Computed values

PBEsol predicts that the magnesium indium aluminum oxide MgInAlO<sub>4</sub> in R3m has a calculated smallest direct gap of 2.792 eV. PBE predicts that wurtzite ZnSe in P6<sub>3</sub>mc has a calculated smallest direct gap of 1.274 eV. As measured, it has a band gap of 2.8 eV (wurtzite). GW (G0W0 from LDA) gives 2H-WSSe (remark: doubtful) a calculated smallest direct gap of 2.136 eV. In experiments on WSSe (alloy, P63/mmc), the optical gap is 1.77 eV (1 layer, micro-photoluminescence peak). r²SCAN+D3(BJ) predicts that an ultrathin sheet of SbP has a calculated smallest direct gap of 0.703 eV. PBE0 gives the scandium aluminum nitride ScAlN<sub>2</sub> in P3m1 a calculated smallest direct gap of 5.099 eV. B3LYP gives AsNbS4 in I-4 a calculated smallest direct gap of 1.085 eV. HSE06@PBE gives Cd2SeTe in P3m1 a calculated smallest direct gap of 0.827 eV. HSE06@PBE predicts that the indium gallium phosphide InGa<sub>2</sub>P<sub>3</sub> in I-4m2 (+2.25% shear strain between [100] and [001]) has a calculated smallest direct gap of 1.972 eV. r2SCAN predicts that the cesium magnesium iodide CsMgI<sub>3</sub> in P6<sub>3</sub>/mmc (on the lattice of CsMnI3) has a calculated smallest direct gap of 3.824 eV. When unstrained CsMgI3 (CsNiCl3 type, P63/mmc) is measured, the band gap is 4.8 eV (approximate value). vdW-DF-C09 predicts that KHV2O6 in R3 has a calculated smallest direct gap of 2.211 eV. LDA gives the lithium calcium phosphide LiCaP in P-62m a calculated smallest direct gap of 1.229 eV. PBEsol gives a sheet of NaAlI4 a calculated smallest direct gap of 1.891 eV. r²SCAN+D3(BJ)-ATM gives ZrHf<sub>2</sub>Si<sub>3</sub>N<sub>8</sub> in P1 a calculated smallest direct gap of 3.101 eV. HSE06@PBE gives the zinc hafnium tin oxide Zn<sub>2</sub>HfSnO<sub>6</sub> in R3 (-1.5% uniaxial strain along [0001], other dimensions held) a calculated smallest direct gap of 4.386 eV. HSE06@PBE gives the lanthanum yttrium aluminum oxide LaYAl<sub>2</sub>O<sub>6</sub> in P4/mmm a calculated smallest direct gap of 5.316 eV. PBE0@PBE predicts that the calcium lanthanum tin oxide CaLa<sub>2</sub>SnO<sub>6</sub> in R-3 (at 3 GPa) has a calculated smallest direct gap of 7.332 eV. LDA gives Ge-I a calculated smallest direct gap of 0.303 eV. PBE0@PBE predicts that alarsite (AlAsO<sub>4</sub>) has a calculated smallest direct gap of 6.846 eV. HSE06@PBE predicts that GeSiO4 in I41md has a calculated smallest direct gap of 4.995 eV. LDA predicts that YScInN3 in P3m1 has a calculated smallest direct gap of 1.949 eV. HSE06 predicts that the rubidium gallium vanadium fluoride Rb<sub>4</sub>GaVF<sub>12</sub> in P-3m1 has a calculated smallest direct gap of 2.838 eV. r²SCAN+D3(BJ) predicts that Ga3AlN4 in Cm has a calculated smallest direct gap of 3.225 eV. Measurements on Ga3AlN4 (alloy, P63mc) find a band gap of 3.95 eV (film, 106 nm, 300 K, spectroscopic ellipsometry). PBE+D4 predicts that RbP2BiSe6 in P21 (on the lattice of KP2BiSe6) has a calculated smallest direct gap of 1.686 eV. B3LYP gives the potassium zinc phosphide K<sub>4</sub>ZnP<sub>2</sub> in R-3m (+1.5% biaxial strain in the (0001) plane) a calculated smallest direct gap of 2.148 eV.